Computed values

crystal, symmetry, case, measured, method, remark, result
LaSc2Ga3, P4/mmm, -1.6% biaxial strain in the (001) plane, -, DFT (PBEsol), -, lowest optical phonon at the zone centre (negative if imaginary) 80.96 cm⁻¹
orthorhombic Mo2ZrTaP4, Amm2, -, -, BEEF-vdW, -, density of states within about 0.2 eV of the Fermi level 0.329 states/eV per atom
tetragonal InCsSe2, I-4m2, same cell size and shape as CsInTe2, unstrained InCsSe2 (phase not stated): band gap = 2.81 eV, HSE06 hybrid DFT, -, theoretical band gap 1.35 eV
cubic Cu3PSe4, P-43m, -, -, r2SCAN meta-GGA, -, Poisson's ratio (Hill average) 0.336; longitudinal speed of sound in a polycrystal 4.416 km/s; transverse speed of sound in a polycrystal 2.197 km/s; elastic Debye temperature 268.1 K
tetragonal GaZnMg, I4mm, -, -, HSEsol, -, theoretical band gap 0.00 eV
hexagonal ZnS, P63mc, -, "ZnS (sphalerite, F-43m): band gap = 3.6 eV", HSE06 hybrid DFT, -, theoretical band gap 3.29 eV
orthorhombic MoHf3, Immm, -, -, rMS-RPBEl, -, density of states within about 0.2 eV of the Fermi level 0.903 states/eV per atom; mean Fermi velocity 3.782 10⁵ m/s
hexagonal Ru5W3, P-6m2, -, -, r2SCAN meta-GGA, -, phonon-limited resistivity at 300 K 24.1 μΩ cm
BaIn2AgZn, I4mm, -, -, DFT (PBEsol), -, density of states within about 0.2 eV of the Fermi level 0.532 states/eV per atom
tetragonal ordered AlP0.5As0.5, P-4m2, -, -, PET-MAD-S 1.6 (machine-learned potential), -, volume 21.7 Å³/atom
rhombohedral ZnLaAsO, R-3m, -, ZnLaAsO (phase not stated): band gap = 1.5 eV (approximate), HSE06 hybrid DFT, -, theoretical band gap 1.69 eV
cubic InPd3, Pm-3m, -, -, r2SCAN meta-GGA, -, lowest optical phonon at the zone centre (negative if imaginary) 119.1 cm⁻¹
orthorhombic CdSr2Sb2, Cmc21, -1% [001] uniaxial strain, -, r2SCAN meta-GGA, -, volume 33.9 Å³/atom
rhombohedral AuAg3Se2, R-3c, same cell size and shape as Na3AuSe2, "unstrained AuAg3Se2 (I4132): band gap = 0.9 eV (powder, diffuse reflectance)", GW (G0W0@HSE06), -, theoretical smallest direct gap 1.606 eV
fluorite-type Al2Pt, -, -, -, r²SCAN+rVV10, doubtful, density of states within about 0.4 eV of the Fermi level 0.326 states/eV per atom
rhombohedral TiVCN, R3m, 7.5 GPa, -, r²SCAN+rVV10, -, theoretical band gap 0.00 eV
orthorhombic ScGdO3, -, -2% [001] uniaxial strain, -, HSE06 hybrid DFT, -, lowest optical phonon at the zone centre (negative if imaginary) 86.92 cm⁻¹
AuBO2, C2/c, -, -, DFT-LDA, doubtful: it relaxed to a cell whose proportions differ from the given one's by over 8%, volume 12.0 Å³/atom
Ag2GeSiSe4, Fmm2, -, -, DFT-LDA, -, formation energy -0.17 eV/atom
HfMgB4, P6/mmm, 1 + 1 superlattice, -, HSE12s, -, theoretical band gap 0.00 eV
orthorhombic Ca2LiNaAsP, Pmm2, 1:1 superlattice, -, PET-OMat-S (machine-learned potential), -, shear modulus (Hill average) 18.00 GPa; Young's modulus (Hill average) 46.16 GPa; highest zone-centre vibration of the computed cell 300.9 cm⁻¹; Poisson's ratio (Hill average) 0.282; longitudinal speed of sound in a polycrystal 5.019 km/s; transverse speed of sound in a polycrystal 2.766 km/s
monoclinic Bi2SrO4, C2/m, under biaxial strain of +1.5% in the (100) plane, -, HSE06+D3(BJ), -, volume 17.6 Å³/atom
tetragonal PbZrHf, P4/nmm, same cell size and shape as HfZrSn, -, HSE06 hybrid DFT, -, density of states within about 0.2 eV of the Fermi level 0.567 states/eV per atom
orthorhombic Pt3La2Si, Pmm2, -, -, SevenNet-l3i5 (machine-learned potential), -, lowest optical phonon at the zone centre (negative if imaginary) 29.83 cm⁻¹